Simulation summary

According to Meep, on r²SCAN, Ca7Tl3N2 (Cmmm) has a contrast of the mask's dense lines of 95.5 % and a mask's difference in best focus between two pitches of 13.0 nm.
According to r²SCAN+rVV10, Na3Sn4S8 (C2/m) has a formation energy of -0.78 eV/atom.
At the PBEsol level, the ScV2Al4(112) surface (I4/mmm, no. 139) shows a work function of 4.17 eV.
According to r²SCAN+rVV10, inverse spinel magnesium indate (Imma, no. 74) has a density of 6.07 g/cm³, an energy above competing phases of 38 meV/atom and a cohesive energy of 4.83 eV/atom.
At the r2SCAN level, HfCuGe2 (P4/nmm, no. 129) shows a formation energy of -0.43 eV/atom.
At the HSE06 level, HfSbTe (Immm, no. 71) (remark: without scattering by electrons; metallic, and in good metals electrons carry most of the heat; the lattice part leaves out scattering by electrons, so may be too high) shows a lattice thermal conductivity along a at 300 K by the Boltzmann equation in HSE06 of 14.10 W/(m K), a lattice thermal conductivity along b at 300 K by the Boltzmann equation in HSE06 of 9.85 W/(m K), a lattice thermal conductivity along c at 300 K by the Boltzmann equation in HSE06 of 8.68 W/(m K), a mean lattice thermal conductivity with one isotope of each element at 300 K by the Boltzmann equation in HSE06 of 11.35 W/(m K) and a lattice thermal conductivity in its best direction at 300 K by the Boltzmann equation in HSE06 of 14.10 W/(m K).
According to r2SCAN, ScZr4N4 (I4/m, no. 87) has a magnetic moment of 0.00 μB/atom.
According to AMSET without the carriers' screening of phonons (r²SCAN's bands fitted to HSE06's, with spin-orbit coupling), NaBiGeTe3 (P3m1, no. 156) has a mobility of electrons at 600 K by AMSET of 35 cm²/(V s), a peak power factor with electrons at 600 K by AMSET of 7.1 μW/(cm K²), a Seebeck coefficient with 10¹⁹ electrons per cm³ at 600 K by AMSET of -277 μV/K, a peak figure of merit with electrons at 600 K for an assumed lattice of 0.34, a mobility of electrons at 600 K by AMSET along the second-best axis of 52 cm²/(V s) and a rate at which polar phonons scatter electrons in the pure crystal at 600 K of 131.9 per ps.
At the Boltzmann equation in r²SCAN+rVV10 level, chalcopyrite copper gallium ditelluride shows a share of the lattice thermal conductivity that is tunnelling between modes at 300 K by the Boltzmann equation in r2SCAN of 1.21 %, a ratio of the best direction's lattice thermal conductivity to the worst's at 300 K by the Boltzmann equation in r2SCAN of 1.01, a lattice thermal conductivity in its worst direction at 300 K by the Boltzmann equation in r2SCAN of 13.06 W/(m K), a mean width of the phonons, as a share of their frequency, at 300 K by the Boltzmann equation in r2SCAN of 0.99 %, a mean lattice thermal conductivity at 300 K by the Boltzmann equation in r2SCAN of 13.09 W/(m K) and a mean lattice thermal conductivity in r2SCAN with dispersion forces at 300 K in grains of 20 nm of 2.65 W/(m K). When it is measured, the thermal conductivity is 6.7 W/(m K) (300 K, less the electrons' part, lattice part).
According to r2SCAN, potassium triniobate (P21/c, no. 14) has a bulk modulus of 80 GPa.
At the a thermal average over PBEsol's bands (fitted to HSE06's, with spin-orbit coupling) level, Li2WS4 (P-42m, no. 111) shows an electrons' conductivity mass on HSE06's bands of 1.306 mₑ.
According to HSE06, NaZnAs (Pnma, no. 62) has a volume of 19.6 Å³/atom.
At the r2SCAN level, L12 Cu3Al (Pm-3m, no. 221) shows a density of 7.48 g/cm³, an energy above competing phases of 11 meV/atom, a cohesive energy of 4.01 eV/atom and a states at Fermi level of 0.28 per eV per atom.
According to r2SCAN, LuCuS2 (P3m1, no. 156) has a bulk modulus of 84 GPa.
According to r²SCAN+rVV10, Ir2SnSb (P-6m2, no. 187) has a formation energy of -0.26 eV/atom.
At the r²SCANh level, ordered Mg0.25Zn0.75O (Cm, no. 8) shows a calculated least direct gap of 2.74 eV, a density of 5.03 g/cm³ and an energy above competing phases of 26 meV/atom. In the lab, Mg0.25Zn0.75O (alloy, wurtzite, P63mc) shows a band gap of 3.8 eV (film, 300 K, optical absorption).
According to r²SCAN with the gap of HSE06, with independent particles, Y4Ga2O9 (P21/c, no. 14) has a highest principal refractive index at 450 nm of 1.91.
According to r2SCAN, the SrSn3Se4(11-20) surface (R3m, no. 160) (remark: perhaps lowered by a distortion) has a surface energy of 0.23 J/m2.
According to learned potential, on a structure that it relaxed and DFT didn't, the Pd2Cu5Ga(041) surface (Pbam, no. 55) has an adsorption energy of O by a learned potential, on a structure that it relaxed and DFT didn't of 0.74 eV, an adsorption energy of S by a learned potential, on a structure that it relaxed and DFT didn't of -1.44 eV and an adsorption energy of O less that of S by a learned potential, on a structure that it relaxed and DFT didn't of 2.18 eV.
At the r2SCAN level, the (2-1-13) surface of ScAlO3 (R-3) shows a surface energy of 1.54 J/m2.
At the a learned potential, at 300 K with vibrations, on a structure that the potential relaxed and DFT didn't level, zirconium digermanide (Cmcm, no. 63) shows a volume at 300 K with vibrations by a learned potential of 18.09 Å³ per atom. Experimentally, it has a volume of 17.78 Å³/atom (diffraction).
At the r²SCAN+rVV10 level, rock-salt manganese monotelluride (Fm-3m, no. 225) shows a formation energy of -0.51 eV/atom. When MnTe (P63/mmc) is measured, the formation enthalpy is -109 kJ/mol (at 298 K, from electromotive forces at 300–450 K).
According to r²SCAN+U, NiTaO4 (I41md, no. 109) (remark: without scattering by spins) has a lattice thermal conductivity along a at 300 K by the Boltzmann equation in r2SCAN+U of 7.71 W/(m K), a lattice thermal conductivity along b at 300 K by the Boltzmann equation in r2SCAN+U of 7.71 W/(m K), a lattice thermal conductivity along c at 300 K by the Boltzmann equation in r2SCAN+U of 10.03 W/(m K), a lattice thermal conductivity in its best direction at 300 K by the Boltzmann equation in r2SCAN+U of 10.03 W/(m K) and a mean lattice thermal conductivity with one isotope of each element at 300 K by the Boltzmann equation in r2SCAN+U of 8.51 W/(m K).
At the the Boltzmann equation for a metal (on r²SCAN's electron-phonon coupling, with PBEsol's spin-orbit correction) level, Y3HgSe2 (Immm) shows a mean free path of electrons at 300 K in r2SCAN, with any correction for spin-orbit coupling of 7.3 nm, a phonon-limited resistivity at 300 K of 42.02 μΩ cm, a resistivity at 300 K of a square wire 8 nm wide in r2SCAN, with any correction for spin-orbit coupling of 53.9 μΩ cm, a Drude lifetime of the electrons at 300 K in r2SCAN, with any correction for spin-orbit coupling of 14.4 fs, a ratio of the highest to the lowest resistivity by direction in r2SCAN, with any correction for spin-orbit coupling of 1.38 and a phonon-limited resistivity at 300 K along the best direction in r2SCAN, with any correction for spin-orbit coupling of 36.25 μΩ cm.
At the r2SCAN level, MgGa10O16 (R3m, no. 160) shows a lattice thermal conductivity along a at 300 K by the Boltzmann equation in r2SCAN of 12.60 W/(m K), a lattice thermal conductivity along b at 300 K by the Boltzmann equation in r2SCAN of 12.60 W/(m K), a lattice thermal conductivity along c at 300 K by the Boltzmann equation in r2SCAN of 13.63 W/(m K), a free path beyond which half of the heat is carried at 300 K by the Boltzmann equation in r2SCAN of 100.6 nm, a mean lattice thermal conductivity with one isotope of each element at 300 K by the Boltzmann equation in r2SCAN of 13.04 W/(m K) and a share of the heat-carrying phonons' scattering that is by four-phonon collisions at 300 K by the Boltzmann equation in r2SCAN of 3.7 %.
At the r2SCAN level, Li3LuO3 (R-3) shows a lattice thermal conductivity along a at 300 K by the Boltzmann equation in r2SCAN of 4.77 W/(m K), a lattice thermal conductivity along b at 300 K by the Boltzmann equation in r2SCAN of 4.77 W/(m K), a lattice thermal conductivity along c at 300 K by the Boltzmann equation in r2SCAN of 4.02 W/(m K), a free path beyond which half of the heat is carried at 300 K by the Boltzmann equation in r2SCAN of 51.2 nm, a mean lattice thermal conductivity with one isotope of each element at 300 K by the Boltzmann equation in r2SCAN of 4.53 W/(m K) and a share of the heat-carrying phonons' scattering that is by four-phonon collisions at 300 K by the Boltzmann equation in r2SCAN of 5.1 %.
At the r2SCAN level, In2TiO5 (Pnma) (remark: without LO-TO splitting) shows a highest zone-center phonon of 812 cm-1.
According to r²SCAN+U, LuVO3 perovskite has a largest atomic moment of 1.52 μB, a magnetisation of 0.43 T and a lead of parallel spins over the best other order of 5 meV per magnetic atom. Experiment gives LuVO3 (Pnma) an ordered moment of 1.18 μB (distorted perovskite, for V, 4.2 K, neutron diffraction).
According to r²SCAN+rVV10, rock-salt gallium monotelluride (Fm-3m, no. 225) has a shear modulus of 25 GPa and a Young's modulus of 66 GPa.
At the r2SCAN level, Ti2Ta2C3 (C2/m, no. 12) shows a shear modulus of 142 GPa and a Young's modulus of 355 GPa.
According to HSE06, tetragonal yttrium digermanate has a calculated least direct gap of 5.83 eV.
According to HSE06, alpha-trizinc divanadate has a calculated least direct gap of 4.39 eV. When it is measured, the band gap is 2.96 eV (powder, UV-vis absorption edge with integrating sphere).